When CaGa2C2 in P2/m is calculated with DFT-LDA, the theoretical band gap is 0.00 eV.
When C8Si5Zr3 in #156 (uniaxial [0001] strain of +2%, laterally clamped) is calculated with HSE, the theoretical band gap is 1.47 eV.
We ran DFT-LDA on BrPTi in #187 (+1.5% equibiaxial strain in (0001)) and found that its theoretical band gap is 0.00 eV.
We ran HSE06@PBE on ordered Mg2Ge0.5Si0.5O4 in #156 and found that its theoretical band gap is 5.82 eV.
We ran GW (G₀W₀@PBE) on CuAu-ordered Ga0.5Al0.5N (+3% [110]/[001] shear strain) and found that its theoretical band gap is 4.00 eV.
We ran MS2 on AsBrW in #164 and found that its theoretical band gap is 0.00 eV.
When NaCl-type SrTe (under biaxial strain of +1.6% in the (001) plane, other dimensions fixed) is calculated with DFT-LDA, the theoretical band gap is 1.48 eV. As measured, unstrained SrTe (Fm-3m) has a smallest direct gap of 3.6 eV (optical spectroscopy).
When GeSi3TaW in #99 is calculated with GGA-PBE, the theoretical band gap is 0.00 eV.
When AlGa3N3Sb in #156 (+1% equibiaxial strain in (0001)) is calculated with DFT-LDA, the theoretical band gap is 0.00 eV.
When yttrium indium nitride (Y3InN4) in #12 (C2/m-ordered, unlike-pair fraction 42%) is calculated with GGA-PBE, the theoretical band gap is 1.07 eV.
We ran HSE06@PBE on NaBiO2 in P4mm (at 2.5 GPa) (remark: doubtful: the k-points may have missed a band edge, or a crossing of bands) and found that its theoretical band gap is 2.07 eV.
We ran HSE06@PBE on NaBiO3 in C2/m and found that its theoretical band gap is 2.58 eV. When NaBiO3 (R-3) is measured, the band gap is 2.53 eV.
We ran GW (G₀W₀@PBE) on ordered Sn0.5Ge0.5O2 in #65 (under uniaxial strain of +2.4% in the [010] direction) and found that its theoretical band gap is 2.53 eV.
We ran mBJ on ordered Cd0.2Zn0.8S in #156 (under biaxial strain of +2% in the (0001) plane, other dimensions fixed) and found that its theoretical band gap is 2.90 eV. In experiments on Cd0.2Zn0.8S (alloy, F-43m), the band gap is 3.25 eV (film, 190 nm, optical absorption).
We ran PBE0@PBE on a sheet of BiSbSe2Te (ε_biax = +2% in plane) and found that its theoretical band gap is 1.80 eV.
We ran r²SCAN on cesium sodium magnesium selenide (CsNaMgSe2) in #115 and found that its theoretical band gap is 1.90 eV.